C10H5FO3 (P-1): calculated and measured properties

### Volume
| source | value | notes |
|---|---|---|
| expt. | 10.53 Å³/atom | 293 K, diffraction |
| r2SCAN+rVV10 | 9.67 Å³/atom | calculated |